Within DFT-PBE, K$_2$MnPI (Ima2) (+2% biaxial strain parallel to (100)) (remark: not the ground state) is found to have an a-axis lattice constant of 6.615 Å, a b of 7.763 Å, a c of 13.80 Å, a D$_{calc}$ of 2.727 g/cc, an average nearest-neighbor distance ⟨d$_{NN}$⟩ of 2.951 Å and a shortest P nearest-neighbour distance of 2.370 Å. Within r2SCAN+D3(BJ), Ga2TeSe (P3m1) is found to have a directional harmonic mean hole mass ⟨1/m$_h$*⟩⁻¹ of 0.249 mₑ. Within rSCAN, ScTi3N4 (Pm-3m) (remark: doubtful: it includes the strain energy of another functional's geometry) is found to have a formation energy per atom of -2.0 eV per atom. ordered Zr$_{0.25}$Ti$_{0.75}$O$_2$ (Cmmm) (+3% shear deformation between [100] and [010]) was studied in SevenNet-l3i5 (machine-learned potential), where its energy relative to the unstrained structure equals 1.261 meV atom⁻¹ and its shear stress τ equals 1.193 GPa. CoAl$_4$ (Ccce) was studied in PET-OMat-S (machine-learned potential), where its V/N equals 16 Å3/atom. Within DFT-PBEsol, ordered HgS$_{0.5}$Se$_{0.5}$ (R-3m) is found to have a V/N of 22 Å3/atom. GaAl$_6$PAs$_6$ (Cm) was studied in DFT (r2SCAN), where its directional harmonic mean hole mass ⟨1/m$_h$*⟩⁻¹ equals 0.267 mₑ. Co$_3$Pd$_5$Ni$_2$ (P3m1) (pressure: 7.5 GPa) was studied in DFT-PBE, where its V/N equals 13 Å3/atom. Sc$_2$In (P6$_3$/mmc) was studied in MACE-MPA-0 (machine-learned potential), where its V/N equals 23 Å3/atom. Within HSE06@PBE, MoSeTe (P6$_3$mc) is found to have a calculated lowest direct bandgap of 1.759 eV. Within GW (G0W0 from PBE), Ti$_2$N$_2$O (Cmc2$_1$) is found to have a calculated lowest direct bandgap of 3.596 eV. MnZnTe2 (R3m) was studied in DFT-PBEsol (remark: not the ground state), where its largest single-site spin moment (m$_{max}$) equals 4.227 μ_B. wurtzite ZnO (P63mc) (+1.5% biaxial strain in the (0001) plane, other dimensions held) was studied in PW91, where its energy relative to the unstrained structure equals 5.135 meV atom⁻¹ and its direction-averaged in-plane stress σ$_{ip}$ (positive for tension) equals 4.469 GPa. PdPt$_2$ (P6$_3$/mmc) was studied in DFT-PBE, where its electronic DOS in a window of about ±0.2 eV centered on the Fermi energy equals 1.776 states/eV per atom. A freestanding sheet of MoSSe (both in-plane lattice constants changed by +3%) was studied in LAK, where its calculated lowest direct bandgap equals 1.380 eV. Na$_3$PSe$_3$ (P2$_1$3) was studied in PET-OMAD-S (machine-learned potential), where its formation energy per atom equals -0.8 eV per atom. Within PET-MAD-S 1.6 (machine-learned potential), Al$_3$B$_5$As$_8$ (Cm) (-1% biaxial strain parallel to (010)) is found to have a V/N of 17 Å3/atom. Within DFT-PBEsol, InAlS$_3$ (P6$_3$/mmc) (+1% strain applied along the [11-20] axis) is found to have a V/N of 20 Å3/atom. Within DFT-PBE, InAl$_2$P$_3$ (P3m1) is found to have a formation energy per atom of -0.5 eV per atom. ordered Mg$_{0.75}$Zn$_{0.25}$O (R-3m) ((0001) biaxial strain, ε$_∥$ = -3%, ε$_⊥$ = 0) was studied in DFT-PBE, where its directional harmonic mean hole mass ⟨1/m$_h$*⟩⁻¹ equals 1.111 mₑ, its energy relative to the unstrained structure equals 23.62 meV atom⁻¹ and its direction-averaged in-plane stress σ$_{ip}$ (positive for tension) equals -13.52 GPa. Within revPBE, Pb$_2$TiSnO$_6$ (Pmm2) is found to have a calculated lowest direct bandgap of 1.932 eV. Within MACE-MPA-0 (machine-learned potential), Cu$_4$GeP$_{10}$ (R3m) is found to have an incompressibility of 57 GPa. GaBi (P4/mmm) was studied in DFT-PBE, where its V/N equals 27 Å3/atom. ordered Sn$_{0.5}$Si$_{0.5}$O$_2$ (P-42$_1$m) (with the lattice vectors of SnGeO$_4$) was studied in DFT (r2SCAN), where its m$_e$* equals 0.25 mₑ. Within DFT-PBEsol, ordered Hf$_{0.5}$Zr$_{0.5}$O$_2$ (P-4m2) is found to have a calculated lowest direct bandgap of 4.261 eV. Within DFT-PBEsol, Mn$_6$ZnGeC$_2$ (P4/mmm) is found to have a V/N of 11 Å3/atom. B2 YRh (Pm-3m) (-0.75% strain applied along the [001] axis) was studied in DFT (r2SCAN), where its calculated energy gap equals 0.0 eV. Within DFT-PBE, Sr$_5$Al$_9$ (R-3m) (+2% biaxial strain parallel to (0001)) is found to have an electronic DOS in a window of about ±0.4 eV centered on the Fermi energy of 0.452 states/eV per atom, an energy relative to the unstrained structure of 6.043 meV atom⁻¹ and a direction-averaged in-plane stress σ$_{ip}$ (positive for tension) of 1.887 GPa. tetragonal GeO$_2$ ((001) biaxial strain, ε$_∥$ = +1.5%, ε$_⊥$ = 0) was studied in DFT-PBE (remark: without LO-TO splitting), where its top zone-centre optical mode equals 753 cm-1. When unstrained GeO2 (rutile-type, P42/mnm) is measured, the highest zone-centre phonon is 873 cm⁻¹ (300 K, micro-Raman spectroscopy). Within DFT (r2SCAN), GeHf2O6 (C222) is found to have a formation energy per atom of -2.9 eV per atom. Within DFT (r2SCAN), MgO (Fm-3m) (pressure: 3 GPa) is found to have a directional harmonic mean hole mass ⟨1/m$_h$*⟩⁻¹ of 0.897 mₑ and a melting point of 3561 K. As measured, MgO (face-centred cubic, Fm-3m) at ambient pressure has a melting point of 3073 K. Within DFT (LDA), cubic BaTiO$_3$ (Pm-3m) (+2% strain applied along the [001] axis) (remark: doubtful) is found to have a directional harmonic mean hole mass ⟨1/m$_h$*⟩⁻¹ of 1.202 mₑ.